First-principles data

With revTPSS, we obtain for barium iron niobate (space group #123) (7.5 GPa) a net magnetization of 0.41 Bohr magnetons per atom.
Calculations on Sc2Ge2S5 (space group #164) with rev-vdW-DF2 yield a mean atomic volume of 20.7 Å³/atom.
With PBE, we obtain for ordered Ge0.5Si0.5O2 (space group #65) (under uniaxial strain of +3% in the [010] direction, other dimensions fixed) a strain energy E_s of 10.57 meV atom⁻¹ and a stress along the uniaxial loading direction (positive for tension) of 12.09 GPa.
Calculations on CoFe (space group R-3m) with PBE yield a mean density of states in a window of roughly ±0.2 eV centred on E_F of 1.090 states/eV per atom, a ⟨v_F⟩ of 2.895 10⁵ m/s, a spin polarisation in the vicinity of the Fermi level of -64.21 % and a largest atomic spin magnetic moment of 2.488 μ_B. When CoFe (ordered CsCl type, Pm-3m) is measured, the ordered moment is 3.05 μB (for Fe, approximate).
With PBEsol, we obtain for ordered Ge0.5Si2.5N4 (space group #166) (under biaxial strain of -1.5% in the (0001) plane) a strain energy E_s of 9.796 meV atom⁻¹ and an average of the two in-plane principal stresses (tension taken as positive) of -12.27 GPa.
Calculations on ZrTi3NbN5 (space group #107) with r2SCAN yield a unit-cell edge length a of 3.086 angstrom, a c lattice constant of 21.81 angstrom, a ρ_calc of 6.361 g/cc, an average nearest-neighbor distance of 2.120 angstrom, a shortest Zr nearest-neighbour distance of 2.182 angstrom and a longest center-to-vertex distance in the Zr coordination polyhedron of 2.242 angstrom.
With PET-OMat-S+D3(BJ) (machine-learned potential), we obtain for ordered WSe1.25Te0.75 (space group #6) (remark: without LO-TO splitting) a highest optical phonon frequency at Γ of 289 cm-1.
Calculations on NaCuGaS3 (space group #44) with MACE-MPA-0 (machine-learned potential) yield a softest optical mode frequency at q = 0 (negative if unstable) of -197.2 cm-1.
Calculations on ordered AlAs0.875Sb0.125 (space group #25) with MS2 (remark: doubtful) yield a direction-averaged hole mass m_h (harmonic mean) of 0.314 m₀.
Calculations on ordered Na0.5Li0.5Ta0.5Nb0.5O3 (space group #146) with SevenNet-l3i5+D3(BJ) (machine-learned potential) yield a modulus of rigidity (Hill average) of 53.53 GPa, a polycrystalline Young's modulus (Hill) of 137.8 GPa, a C11 of 190.5 GPa, a C12 of 62.23 GPa, a C13 of 66.99 GPa and a C33 of 195.2 GPa.
With Stillinger-Weber (force field), we obtain for Cd8SSe4Te3 (space group P3m1) (+1% biaxial strain in the (0001) plane) a mean atomic volume of 29.9 Å³/atom.
With PBEsol, we obtain for Sn2Si2CGe3 (space group #160) (under biaxial strain of -3% in the (0001) plane) a unit-cell edge length a of 3.793 angstrom, a c lattice constant of 39.46 angstrom, a ρ_calc of 5.306 g/cc, an average nearest-neighbor distance of 2.271 angstrom, a shortest Ge nearest-neighbour distance of 2.348 angstrom and a longest center-to-vertex distance in the Ge coordination polyhedron of 2.625 angstrom.
Calculations on magnesium chromate (space group #141) with LAK yield an electron effective mass m* of 1.56 m₀.
With PBE, we obtain for TiZrO4 (space group P-4m2) (remark: doubtful: it includes the strain energy of another functional's geometry) a heat of formation of -3.10 eV per atom. Experiment gives TiZrO4 (alloy, Pbcn) a formation enthalpy of -2024 kJ/mol (298 K, oxide-melt solution calorimetry).
With PBE, we obtain for ordered In0.5Ga1.5O3 (space group #8) (+1.6% axial strain in the [001] direction) a unit-cell edge length a of 12.71 angstrom, a cell length b of 3.176 angstrom, a c lattice constant of 6.106 angstrom, a ρ_calc of 5.820 g/cc, an average nearest-neighbor distance of 1.916 angstrom and a shortest O nearest-neighbour distance of 1.851 angstrom.
Calculations on AlBN2 (space group #156) (under biaxial strain of -3% in the (0001) plane) with PBE yield a unit-cell edge length a of 2.774 angstrom, a c lattice constant of 9.471 angstrom, a ρ_calc of 3.462 g/cc, an average nearest-neighbor distance of 1.650 angstrom, a shortest N nearest-neighbour distance of 1.524 angstrom and a longest center-to-vertex distance in the N coordination polyhedron of 1.900 angstrom.
With r2SCAN, we obtain for ordered K0.5Li0.5HO (space group #115) a computed band-gap energy of 4.12 eV.
With revPBE, we obtain for wurtzite gallium arsenide (space group #186) (remark: without LO-TO splitting) a highest optical phonon frequency at Γ of 250 cm-1. When GaAs (P63mc) is measured, the highest zone-centre phonon is 267 cm⁻¹ (nanostructure, Raman scattering at room temperature).
Calculations on Ho2NiGa10 (space group #139) with PBE yield a unit-cell edge length a of 4.278 angstrom and a c lattice constant of 26.63 angstrom.
Calculations on ordered Hf0.5Ti0.5O2 (space group #12) (under biaxial strain of +2% in the (010) plane) with r²SCAN+D3(BJ)-ATM yield a strain energy E_s of 10.82 meV atom⁻¹ and an average of the two in-plane principal stresses (tension taken as positive) of 6.486 GPa.
Calculations on Al8C4S3O (space group R3m) (+1.5% biaxial strain in the (0001) plane) with PBEsol yield a strain energy E_s of 5.809 meV atom⁻¹ and an average of the two in-plane principal stresses (tension taken as positive) of 4.231 GPa.
With RPBE, we obtain for Fe2BSb (space group #4) a heat of formation of 0.25 eV per atom.
Calculations on Hf2WTiO8 (space group #35) with optB88-vdW yield a net magnetization of 0.17 Bohr magnetons per atom.
With r2SCAN, we obtain for TiSnS4 (space group #65) a heat of formation of -0.84 eV per atom.
With PBE, we obtain for BaGa2B2 (space group #139) a heat of formation of 0.28 eV per atom.
Calculations on TiSi2-type RuAl2 (-2% axial strain in the [100] direction) with PBEsol yield a mean atomic volume of 13.6 Å³/atom.
With PBEsol, we obtain for bismuth phosphide (space group #186) a ρ_calc of 6.547 g/cc, an average nearest-neighbor distance of 2.712 angstrom, a unit-cell edge length a of 4.847 angstrom, a c lattice constant of 5.984 angstrom and a shortest interatomic distance involving Bi of 2.712 angstrom.
With PBEsol, we obtain for Ta2TiVC4 (space group #12) a mean density of states in a window of roughly ±0.2 eV centred on E_F of 0.411 states/eV per atom.
Calculations on Cr7MnO12 (space group #148) with PBE+U yield a largest atomic spin magnetic moment of 4.570 μ_B.
Calculations on rhombohedral Ba2BiTaO6 (under biaxial strain of -2% in the (0001) plane) with PBEsol yield a direction-averaged hole mass m_h (harmonic mean) of 0.398 m₀.
Calculations on PtCuGe2 (space group Pnnm) with PET-OMat-S (machine-learned potential) yield a softest optical mode frequency at q = 0 (negative if unstable) of 46.83 cm-1.
Calculations on PtNiSi2 (space group Pmn21) (+0.5% uniaxial strain along [010]) with PBEsol yield a mean density of states in a window of roughly ±0.2 eV centred on E_F of 0.263 states/eV per atom, a strain energy E_s of 0.189 meV atom⁻¹ and a stress along the uniaxial loading direction (positive for tension) of 0.914 GPa.